Simulation summary

Crystal & Symmetry & Case & Method & Remark & Result & experiment \\
\hline
Cd2MgSe3 & Cm & - & r²SCAN-L & - & theoretical widest band gap in the vicinity of the Fermi level 1.404 eV; theoretical occupied-unoccupied gap 1.404 eV & - \\
Cd5STe5Zn & Pmm2 & neutral Cd vacancy (V_Cd) (site 2 of 5), 24-atom cell & HISS & - & theoretical widest band gap in the vicinity of the Fermi level 1.472 eV; theoretical occupied-unoccupied gap 0.000 eV & - \\
eulytine (Bi4O12Si3) & - & Bi-site Nb (Nb_Bi), 1 in 8 & DD-PBE0 & doubtful & theoretical widest band gap in the vicinity of the Fermi level 2.626 eV & undoped Bi4O12Si3 (I-43d): optical gap 4.35 eV (single crystal, transmission cut-off wavelength) \\
O4SrW & C2/c & - & AM05 & - & theoretical widest band gap in the vicinity of the Fermi level 4.523 eV; theoretical occupied-unoccupied gap 4.523 eV & - \\